formula & symmetry & system & theory & remark & result & lab value \\
\hline
TiNbSi4 & Amm2 & - & GGA-PBE & - & N(E) within ~0.2 eV of E_F 0.412 states/eV per atom & - \\
Na3As-type Rb3As & - & +2% (0001) biaxial strain & GGA-PBE & - & ε_⊥ (normal to the (0001) plane) -0.604 % & - \\
Ge3C & P63mc & - & GGA-PBEsol & - & N(E) within ~0.2 eV of E_F 0.174 states/eV per atom & - \\
ReMo3S8 & P-6m2 & - & PBE+D3(BJ) & without LO-TO splitting & highest optical phonon frequency at Γ 467 cm-1 & - \\
AgLi4Cl5 & R-3m & under uniaxial strain of +1% in the [11-20] direction & DFT-LDA & doubtful & hole conductivity effective mass (directional harmonic mean) 2.268 m_0 & - \\
SnHfCd2O6 & P4/mmm & in the Sr2HfSnO6 lattice & GGA-PBE & doubtful & N(E) within ~0.2 eV of E_F 0.068 states/eV per atom & - \\
NbAlO4 & P-4m2 & P = 8 GPa & GGA-PBE & - & unit-cell parameter a 3.368 angstrom; lattice parameter c 5.090 angstrom; theoretical density 5.287 g/cm3; mean nearest-neighbor separation 1.897 angstrom; smallest first-neighbour distance of aluminum 1.895 angstrom; longest Al–neighbour distance in the first coordination sphere 1.895 angstrom & - \\
CoPdNi2Si2Ge2 & Pm & - & r²SCAN & - & N(E) within ~0.2 eV of E_F 0.281 states/eV per atom & - \\
MnFe2Ni3 & P2/m & -1.5% biaxial strain in the (001) plane & SevenNet-l3i5 (machine-learned potential) & - & mean atomic volume 11.1 Å³ per atom & - \\
WSiC2 & P3m1 & under uniaxial strain of -1% in the [11-20] direction & GGA-PBE & - & N(E) within ~0.4 eV of E_F 0.333 states/eV per atom & - \\
Ge2Si & C2/m & P = 4 GPa & GW (G0W0@PBEsol) & - & calculated bandgap 0.88 eV & - \\
As2S3 & P-1 & under uniaxial strain of -1.5% in the [100] direction & PBE+D3(BJ) & - & hole conductivity effective mass (directional harmonic mean) 1.288 m_0; energy difference ΔE with respect to the unstrained lattice 0.462 meV atom⁻¹; longitudinal stress in uniaxial tension (+) or compression (−) -0.418 GPa & - \\
vacancy-ordered double perovskite Cs2TeI6 & - & +2% [111] uniaxial strain, lateral dimensions fixed & PBE0@PBE & - & calculated minimum direct energy gap 2.838 eV & - \\
Sr2HfZrO6 & I4/m & - & DFT-LDA & - & calculated bandgap 3.89 eV & - \\
TiLaNO2 & Pmma & P = 5 GPa & r²SCAN & - & effective mass of electrons 0.49 m_0 & - \\
MnFe6Pt & P4/mmm & - & MACE-MPA-0 (machine-learned potential) & - & lowest optical-branch frequency at the BZ center (negative for an imaginary mode) 103.2 cm-1 & - \\
ZrO2 & P42/nmc & - & PET-OMat-S (machine-learned potential) & - & mean atomic volume 11.6 Å³ per atom & volume 11.13 Å³/atom (diffraction) \\
Ba2TiPbO6 & Amm2 & +2.4% biaxial strain in the (100) plane & GGA-PBE & - & effective mass of electrons 0.81 m_0 & - \\
A15 Cr3Si & - & +1% (110) biaxial strain & SCAN & - & N(E) within ~0.2 eV of E_F 0.658 states/eV per atom & - \\
perovskite CdVO3 & Pnma & - & r²SCAN & - & formation energy -2.11 eV atom⁻¹ & - \\
B1 ScS & - & - & GGA-PBE & - & unit-cell parameter a 5.221 angstrom; theoretical density 3.594 g/cm3; mean nearest-neighbor separation 2.611 angstrom & a = 5.19 Å (NaCl type, 298 K), density 3.66 g/cm³ (x-ray) \\
Li2SeO & P63mc & - & GGA-PBEsol & - & mean atomic volume 13.4 Å³ per atom & - \\
Rh2LaGe2 & I4/mmm & - & DFT-LDA & - & mean atomic volume 17.9 Å³ per atom & - \\
MgGeO2 & Cmc21 & - & GGA-PBEsol & - & mean atomic volume 11.8 Å³ per atom & - \\